Calculated properties

TaWMoAs3 (R3); LAK; volume per atom: 16.9 Å3/atom
palladium, -1.6% [111] uniaxial strain; BLYP; volume per atom: 16.2 Å3/atom [observed: unstrained Pd (Fm-3m): volume = 14.71 Å³/atom (diffraction)]